Compound & Symmetry & System & Functional & Remark & Result & measured \\
\hline
HfO$_{2}$ (100) surface & Pca2$_{1}$, No. 29 & 10.4 Å thick layer & MACE-MPA-0+D3(BJ) (machine-learned potential) & doubtful: a label or description may not fit the structure that was computed & specific surface energy 1.51 J/m² & - \\
hcp Re & - & - & rVV10 & doubtful & avg. Fermi velocity v$_{F}$ 4.905 10⁵ m/s & - \\
ZrNb$_{2}$CN$_{2}$ & Immm, No. 71 & - & PBEsol & - & Debye temperature (elastic) 655.9 K & - \\
PtCoAl & I4mm, No. 107 & - & PBE & - & calculated band gap 0.00 eV & - \\
MnP-type WP & Pnma, No. 62 & - & PBE & - & mean atomic volume 14.6 Å³ per atom & volume = 14.39 Å³/atom (diffraction) \\
Zr$_{2}$Pt$_{2}$GeSi (11$\bar{2}$0) surface & R3m, No. 160 & 6.5 Å thick layer & PBE & - & work function φ 4.01 eV & - \\
Ga$_{4}$AlB$_{3}$N$_{8}$ & Pmm2, No. 25 & Si substitutional on Ga (site 2 of 3), 1 in every 8 substituted & PBE & - & calculated largest gap near E$_{F}$ 2.766 eV; calculated E$_{LUMO}$ − E$_{HOMO}$ 0.000 eV & - \\
MgZnO2 & P3m1 & (11-20) surface, 8.2 Å film & PBE & - & electron affinity 3.67 eV & - \\